Computed values

crystal & symmetry & case & method & remark & result & expt. \\
\hline
Rb2TlAuH6 & Fm-3m & - & WC & - & elastic Debye temperature 239.4 K & - \\
tetragonal LuNiGa5 & #123 & (001) plane strained biaxially by +4.5% & HSE12s & - & density of states within about 0.2 eV of the Fermi level 0.342 states/eV per atom; energy relative to the unstrained cell 34.95 meV/atom; mean in-plane stress, positive in tension 6.695 GPa & - \\
cubic La3Cu3Sb4 & #220 & (110) plane strained biaxially by +1.5% & DFT-r2SCAN & - & volume 24.7 Å³/atom & - \\
Ga2TaSbO8 & Cmmm & at 3 GPa & DFT-HSE06 & - & calculated band gap 3.51 eV & - \\
hexagonal Ba5Ga5Sn & #187 & +3.6% biaxial strain parallel to (0001), zero out-of-plane strain & HSEsol+SOC & - & density of states within about 0.4 eV of the Fermi level 0.340 states/eV per atom & - \\
tetragonal WIrNi2Ge2 & #99 & - & optPBE-vdW & - & density of states within about 0.2 eV of the Fermi level 0.735 states/eV per atom & - \\
rhombohedral TaO2 & #166 & - & rVV10 & - & volume 12.7 Å³/atom & TaO2 (I41/a): volume = 11.31 Å³/atom (diffraction) \\
rhombohedral Gd2C & #166 & -1% strain applied along the [0001] axis & DFT-r2SCAN & - & volume 23.4 Å³/atom & - \\
K2Ga2As3 & P21/c & - & DD-PBE0 & - & calculated smallest direct gap 1.707 eV & - \\
Fe2Ni & Immm & - & r2SCAN+SOC & - & density of states within about 0.2 eV of the Fermi level 0.665 states/eV per atom; largest spin moment on one atom 2.828 μB; largest orbital moment on one atom, in size 0.040 μB & - \\
triclinic Ag2MgGeSe2Te2 & #1 & - & PET-MAD-S 1.6 (machine-learned potential) & - & shear modulus (Hill average) 8.74 GPa; Young's modulus (Hill average) 24.49 GPa; Poisson's ratio (Hill average) 0.401; longitudinal speed of sound in a polycrystal 3.196 km/s; transverse speed of sound in a polycrystal 1.300 km/s; elastic Debye temperature 142.4 K & - \\
orthorhombic V5P6 & #65 & - & PET-OMat-S (machine-learned potential) & - & volume 13.2 Å³/atom & - \\
Ag7Ga2 & P-3m1 & +2% uniaxial strain along [0001] & PBEsol+D3(BJ) & doubtful & energy relative to the unstrained cell 2.051 meV/atom & - \\
Na2ScInCl6 & R3 & +1.5% uniaxial strain along [1-100] & HSEsol & - & calculated band gap 3.66 eV & - \\
monoclinic Bi2YS4Cl & #12 & external pressure of 1.5 GPa & SCAN & - & calculated band gap 1.92 eV & - \\
orthorhombic La2Ti2HfZrPt4 & #21 & - & HSEsol+SOC & - & volume 21.4 Å³/atom & - \\
tetragonal Ir4Au5Ni & #123 & - & DFT-r2SCAN & - & energy of formation 0.45 eV/atom & - \\
rhombohedral CdGaSbTe & #160 & - & DFT-r2SCAN & - & energy of formation -0.35 eV/atom & - \\
rhombohedral TiSeHBr & #160 & - & r2SCAN+D3(BJ) & - & mean electron mass 1.24 m_e & - \\
tetragonal PuNTe & #129 & (001) plane strained biaxially by +1% & DFT (LDA) & - & density of states within about 0.2 eV of the Fermi level 1.898 states/eV per atom; spin polarisation near the Fermi level 77.46 %; largest spin moment on one atom 3.346 μB & - \\
orthorhombic MgPt4Ni2Pd2 & #44 & - & DFT-r2SCAN & - & density of states within about 0.2 eV of the Fermi level 0.662 states/eV per atom; spin polarisation near the Fermi level -30.52 %; largest spin moment on one atom 1.025 μB & - \\
tetragonal MgCd2Hg2Se5 & #119 & (001) plane strained biaxially by -0.8% & PET-OMAD-S (machine-learned potential) & - & energy relative to the unstrained cell 0.415 meV/atom; mean in-plane stress, positive in tension -0.300 GPa & - \\
monoclinic ordered GeS0.5Se1.5 & #8 & - & r2SCAN+D3(BJ) & - & energy of formation -0.31 eV/atom & - \\
monoclinic C8H7NSe2 & #4 & - & r2SCAN+D3(BJ) & - & hole mass (harmonic mean over directions) 4.522 m_e & - \\